formula & symmetry & system & functional & remark & work function [eV] & measured \\
\hline
Rh$_2$UGe$_2$(100) slab & P4/nmm, no. 129 & 4.1-Å-thick slab & DFT-HSE06 & not the ground state; doubtful & 3.76 & - \\
BiCa$_2$As(110) slab & P4/mmm, no. 123 & 12.5-Å-thick slab & HLE17 & - & 4.10 & - \\
NbTa$_2$P(010) slab & Cmcm, no. 63 & 9.6-Å-thick slab & DFT-PBEsol & - & 4.44 & - \\
Al$_2$NiNb(110) slab & P4/mmm, no. 123 & 10.1-Å-thick slab & DFT-HSE06 & - & 4.42 & - \\
La3Pt3P2 & Cmcm & (001) surface, 7.7 Å film & DFT-HSE06 & - & 3.81 & - \\
GeO & - & fluorine-on-oxygen substitution in a sheet, 1 in every 16 substituted & DFT-r2SCAN & doubtful & 4.47 & - \\
rock-salt SnSe(110) slab & Fm$\bar{3}$m, no. 225 & 14.7-Å-thick slab & DFT (LDA) & - & 4.30 & SnSe (Pnma): work function = 3.9 eV \\
Sn$_3$AuSb(001) slab & P2$_1$/c, no. 14 & 11.9-Å-thick slab & r2SCAN+rVV10 & - & 4.29 & - \\
Zn$_2$Cu$_4$Y$_3$(010) slab & C2/m, no. 12 & 6.4-Å-thick slab & DFT-PBEsol & - & 3.74 & - \\
InAu2Sb & P-6m2 & (11-20) surface, 6.5 Å film & DFT-HSE06 & - & 4.63 & - \\
Sn$_3$IrCa(100) slab & I4mm, no. 107 & 4.7-Å-thick slab & DFT (LDA) & - & 3.97 & - \\
Sn$_2$Ga$_3$FeSc$_3$(10$\bar{1}$0) slab & P$\bar{6}$2m, no. 189 & 18.0-Å-thick slab & DFT-HSE06 & - & 3.67 & - \\
Na & Im-3m & (111) surface, 9.6 Å film & WC & - & 2.55 & Na (Im-3m): work function = 2.75 eV \\
MoW$_3$Nb(010) slab & Fmm2, no. 42 & 4.5-Å-thick slab & DFT-r2SCAN & - & 4.62 & - \\
ScSbSe & P4/nmm & (110) surface, 5.4 Å film & DFT-r2SCAN & - & 3.46 & - \\
AlCuIrNb(110) slab & F$\bar{4}$3m, no. 216 & 8.7-Å-thick slab & DFT (LDA) & - & 4.50 & - \\
Ni$_3$RuY$_4$(110) slab & P4/mmm, no. 123 & 11.8-Å-thick slab & SOGGA & - & 3.36 & - \\
Ga$_2$RuSc$_6$(10$\bar{1}$0) slab & P$\bar{6}$2m, no. 189 & 19.8-Å-thick slab & HSE12 & - & 3.23 & - \\
In$_3$Au$_2$ & - & thin (0001)-oriented layer, about 13 Å thick, with tin in place of the outermost indium & DFT-HSE06 & - & 3.96 & - \\
AlIn$_2$La$_6$(10$\bar{1}$0) slab & P$\bar{6}$2m, no. 189 & 21.9-Å-thick slab & r2SCAN+SOC & - & 2.69 & - \\
FeZr$_2$Sc & - & thin (001)-oriented layer, about 8 Å thick, orientation given in the ordered crystal's axes, with cobalt in place of the outermost iron & DFT-PBEsol & - & 3.83 & - \\
UAs2 & P4/nmm & (100) surface, 7.8 Å film & DFT-PBEsol & - & 4.22 & - \\
Zn$_3$HfMg$_2$ & - & thin (101)-oriented layer, slab thickness ca. 12 Å, Miller indices {310} in the underlying cubic lattice, In substitution at the outermost Mg positions & optB88-vdW & - & 3.95 & - \\
Au$_2$Ti(101) slab & I4/mmm, no. 139 & 9.5-Å-thick slab & r2SCAN+D3(BJ)-ATM & - & 4.88 & - \\
SnLa$_2$Se$_5$ & - & thin (100)-oriented layer, around 12 Å in thickness, indices relative to the ordered structure's axes & TM & doubtful & 5.23 & - \\
RhTi$_7$(100) slab & Immm, no. 71 & 6.1-Å-thick slab & DFT-r2SCAN & - & 3.46 & - \\
MoTa$_3$(100) slab & Pmma, no. 51 & 11.5-Å-thick slab & optPBE-vdW & - & 4.86 & - \\
CoIr$_3$(11$\bar{2}$0) slab & P$\bar{6}$m2, no. 187 & 5.4-Å-thick slab & optB88-vdW & - & 4.63 & - \\
Hf4FeSi & P4/mcc & (101) surface, 8.2 Å film & r2SCAN+rVV10 & - & 3.93 & - \\
TaRuSi & P21/m & (010) surface, 3.7 Å film & DFT-HSE06 & - & 4.45 & - \\
Ni$_4$Pt$_5$(001) slab & C2/m, no. 12 & 15.1-Å-thick slab & DFT-r2SCAN & - & 4.77 & - \\
PtPdCu2 & Fm-3m & (110) surface, 6.3 Å film & DFT-PBEsol & - & 5.34 & - \\